1. SrNi2B2N [I4/mmm]: HSE06 stiffness matrix element C33 276.0 GPa, stiffness matrix element C44 86.12 GPa, Poisson's ratio (Voigt–Reuss–Hill average) 0.276, speed of sound (longitudinal, polycrystalline) 6.572 km s⁻¹, aggregate shear-wave velocity V_S 3.653 km s⁻¹, Debye temperature (elastic) 541.6 K
2. orthorhombic K3RbPd2H4 [Amm2]: rev-vdW-DF2 effective mass of electrons 0.31 m0
3. VGe2 [I4/mmm]: PET-OMAD-S (machine-learned potential) V/N 14.3 Å³ per atom
4. In3AlAs4 [P3m1], +0.75% biaxial strain in the (0001) plane: PET-OMAD-S (machine-learned potential) lowest zone-centre optic mode frequency (negative when imaginary) 35.44 cm-1
5. monoclinic Li2MgSnSe4 [P2/m]: r2SCAN theoretical direct band gap 0.446 eV [experimental value: Li2MgSnSe4 (orthorhombic diamond-like, Pmn21): band gap 2.62 eV (powder, 300 K, UV-vis-NIR diffuse reflectance)]
6. tetragonal SrCuGa3 [I4mm]: rSCAN (remark: doubtful: the cell isn't fully relaxed) V/N 19.7 Å³ per atom
7. rhombohedral KAgF6 [R-3m]: SCAN+rVV10 E_f -1.55 eV/atom
8. Na6OSe2 [P-3m1], on the lattice of Na6OTe2: PBEsol (remark: doubtful) average high-frequency dielectric constant 4.794, isotropically averaged refractive index n(λ → ∞) 2.190
9. orthorhombic Ti3MoIr2 [Cmmm], under biaxial strain of -0.5% in the (001) plane: OFR2 average DOS within approximately ±0.2 eV of the Fermi level 0.427 states/eV per atom, strain energy E_s 0.879 meV atom⁻¹, mean in-plane stress σ_∥ (positive = tensile) -1.605 GPa
10. tetragonal SnGe4C [I-4m2], external pressure of 3 GPa: PBEsol V/N 19.7 Å³ per atom
11. monoclinic Ca4TaNbN6 [C2]: r2SCAN total (electronic + ionic) dielectric constant 66.9
12. GaAl2N3 [I4/mmm]: ωB97X theoretical direct band gap 10.13 eV [experimental value: GaAl2N3 (alloy, P63mc): band gap 4.87 eV (film, optical transmittance and reflectance)]
13. tetragonal Hf5Cd [P4/mmm], uniaxial [100] strain of +2%, laterally clamped: LDA average DOS within approximately ±0.2 eV of the Fermi level 1.220 states/eV per atom
14. Y4ZrTiZn6 [C2/m]: r2SCAN V/N 20.8 Å³ per atom
15. cubic WCu3 [Pm-3m], in the unit cell of WRu3: SCAN net spin moment 0.48 Bohr magnetons per atom
16. CaPdO3 [C2/m]: r2SCAN lowest zone-centre optic mode frequency (negative when imaginary) -96.90 cm-1, average high-frequency dielectric constant 5.752, isotropically averaged refractive index n(λ → ∞) 2.398
17. tetragonal Ti6Al2C [P4/mmm], in the unit cell of Ti6Ga2C: optPBE-vdW average DOS within approximately ±0.2 eV of the Fermi level 1.002 states/eV per atom
18. NbMoSeTe3 [P3m1], +3% biaxial strain in the (0001) plane, other dimensions held: HSE06 theoretical band gap E_g 0.00 eV
19. Ruddlesden-Popper barium orthostannate [I4/mmm]: PBEsol0 V/N 15.9 Å³ per atom [experimental value: volume 16.17 Å³/atom (diffraction)]
20. In2BiPO8 [Immm]: MACE-MPA-0+D3(BJ) (machine-learned potential) (remark: doubtful: the cell and its end members may not have kept one structure) alloy formation enthalpy from the Cmmm parent compounds InBiO4 and InPO4 19.00 meV atom⁻¹
21. rhombohedral In4BPSb4 [R3m]: HSE06 E_f 0.21 eV/atom
22. hexagonal SnSiO4 [P63]: r2SCAN+D3(BJ) E_f -2.19 eV/atom
23. hexagonal Ta4Ni3 [P6/mmm]: EAM (force field) V/N 14.7 Å³ per atom
24. tetragonal CaPtSiGe2 [I4mm], under biaxial strain of +1.2% in the (110) plane: PET-OMat-S (machine-learned potential) V/N 19.7 Å³ per atom